Computed values

Within HSE06, platinum silicide (PtSi2) (space group Pnnm) is found to have a theoretical band gap of 0.0 eV.

The (100) facet of calcium yttrium selenide (Ca4YSe5) (space group I4/mmm) (8.2 Å slab) was studied in r2SCAN, where its surface energy equals 0.9 J/m².

Within r2SCAN, a (100)-oriented slab of intermetallic Fe2Pd8Ag (roughly 13 angstroms thick, using the ordered phase's crystallographic axes) is found to have a magnetic moment of 0.9 μB per atom.

Within HSE06, intermetallic Li4SrBi2 (space group R-3m) is found to have a formation energy of -0.8 eV per atom.

Within HSE06, a (11-20)-oriented slab of barium palladium arsenide (BaPdAs) (≈9-Å-thick layer) is found to have a work function of 3.3 eV.

Within AM05, the (110) facet of intermetallic ScPdIn2 (space group C2/m) (11.2 Å slab) is found to have a density of states within about 0.2 eV of the Fermi level of 0.708 states/eV per atom.

Hf3Ir3Co3AlIn2 (space group Imm2) was studied in HSE06, where its magnetic moment equals 0.3 μB per atom.

A (110)-oriented slab of intermetallic Ca2Pd3 (t ≈ 9 Å, outermost Ca atoms replaced with Ba) was studied in PBEsol, where its mean distance to the nearest neighbour equals 2.718 Å, its height between the outermost atoms equals 8.955 Å and its distance from a replaced site to the nearest atom of the rest of the film equals 2.829 Å.

A neutral interstitial Li atom (Li_i) in Zn5Se2Te3 (space group Imm2) (30-atom simulation cell, with respect to the elemental phases) was studied in r2SCAN, where its formation energy equals 0.7 eV.

Ge replacing Ga (GeGa) in indium gallium phosphide (In2GaP3) (space group Pmn2_1) (1 in every 4 substituted) was studied in PBEsol, where its theoretical widest gap near the Fermi level equals 0.389 eV and its theoretical gap between filled and empty levels equals 0.000 eV.

Within MACE-MPA-0+D3(BJ) (machine-learned potential), InRhBr6 (space group C2) is found to have a volume of 29 Å³ per atom.

Within rSCAN, Ba4Mg4PbGe3 (space group I4mm) is found to have a theoretical band gap of 0.0 eV.

Within mBEEF, the (110) facet of intermetallic Y3Rh2Sn (space group P4/mmm) (9.5 Å slab) is found to have a work function of 3.6 eV.

Within PBEsol, the (10-10) surface of Sc3MnAl3Si2 (space group P-62m) (17.1 Å film) (remark: not the ground state) is found to have a surface energy of 1.7 J/m².

Within r2SCAN, Ga replacing Zn (GaZn) (site 1 of 3) in cadmium mercury zinc sulfide (CdHg2Zn3S6) (space group P3m1) (1 in every 12 substituted) is found to have a lattice constant a of 3.973 Å, a lattice constant c of 19.94 Å, a mean distance from the doped site to its 4 nearest neighbours of 2.367 Å and a change in volume per atom of 0.741 %.

I replacing Te (ITe) in 2H-WTe2 (space group P6_3/mmc) (1 in every 16 substituted) was studied in r²SCAN+rVV10, where its theoretical widest gap near the Fermi level equals 0.546 eV and its theoretical gap between filled and empty levels equals 0.000 eV. Measurements on WTe2 (Pmn21) find a band gap of 0.07 eV (nanostructure, 1 layer, micro-focus laser ARPES at 30-40 K).

intermetallic AuCu3In (space group C2/c) was studied in r²SCAN+rVV10+SOC, where its density of states within about 0.4 eV of the Fermi level equals 0.268 states/eV per atom.

Within TPSS, Cl replacing Te (ClTe) (next to 3 Sb) in GeBi2Sb2Te7 (space group P-3m1) (1 in every 21 substituted) (remark: doubtful: it includes the strain energy of another functional's geometry) is found to have a substitution energy of -0.1 eV.

Cd replacing Hg (CdHg) (next to 2 Se and 2 Te) in Hg2Zn4SeTe5 (space group Cm) (1 in every 6 substituted) was studied in r2SCAN, where its theoretical widest gap near the Fermi level equals 0.780 eV and its theoretical gap between filled and empty levels equals 0.780 eV.

The (110) facet of intermetallic MgNbRuAl (space group F-43m) (17.7 Å slab) was studied in HSE06, where its work function equals 4.2 eV.

Within HSE06, MgPb2Sn2Se5 (space group Imm2) is found to have a theoretical widest gap near the Fermi level of 0.403 eV and a theoretical gap between filled and empty levels of 0.403 eV.

The (100) surface of SrCuNiP2 (space group I-4m2) (6.0 Å film) was studied in rMS-RPBEl (remark: doubtful), where its density of states within about 0.2 eV of the Fermi level equals 0.503 states/eV per atom.

Within HSE06, the (101) facet of K2MnCl4Br2 (space group I4/mmm) (11.3 Å slab) is found to have an electron affinity of 5.7 eV.

Within OFR2, Ag replacing Ir (AgIr) (site 2 of 3) in intermetallic W2Ir5Pt (space group Amm2) (1 in every 20 substituted) (remark: doubtful: it includes the strain energy of another functional's geometry) is found to have a substitution energy of 1.8 eV.

Within PET-OMAD-S+D3(BJ) (machine-learned potential), aluminum indium antimonide (Al5InSb6) (space group P31m) is found to have a bulk modulus of 54 GPa.

Within HSE06, S substituting for Cl in Sb4O5Cl2 (space group P21/c) (1 in 8) is found to have a lattice constant a of 6.320 Å, a lattice constant b of 5.163 Å, a lattice constant c of 13.70 Å, a mean distance from the doped site to its nearest neighbour of 2.615 Å and a change in volume per atom of -2.113 %.

Li2TlAsSe2S2 (space group Fmm2) was studied in SevenNet-0 (machine-learned potential) (remark: doubtful: it relaxed to a cell whose proportions differ from the given one's by over 8%), where its volume equals 24 Å³ per atom.

Within GW (G0W0 from HSE06), Ca2Bi2SbPO8 (space group Cm) is found to have a theoretical band gap of 3.8 eV.

A neutral As vacancy defect (VAs) (site 4 of 4) in Al3As2Sb (space group Pm) (48-atom simulation cell, with respect to the elemental phases) was studied in LDA (remark: doubtful: it includes the strain energy of another functional's geometry), where its formation energy equals 4.2 eV.

Within r2SCAN, Co replacing Al (CoAl) in yttrium aluminum nitride (Y3AlN) (space group Pm-3m) (1 in every 7 substituted) is found to have a lattice constant a of 4.770 Å, a mean distance from the doped site to its 12 nearest neighbours of 3.341 Å and a change in volume per atom of 0.080 %.

ZrTi5BSb2 (space group Amm2) was studied in PET-OMat-S (machine-learned potential), where its bulk modulus equals 119 GPa.

Within PBEsol, a neutral C vacancy defect (VC) (next to 6 Ta) in Ta3TiC2Sn2 (space group P3m1) (simulation box of 32 atoms) is found to have a density of states within about 0.4 eV of the Fermi level of 0.527 states/eV per atom.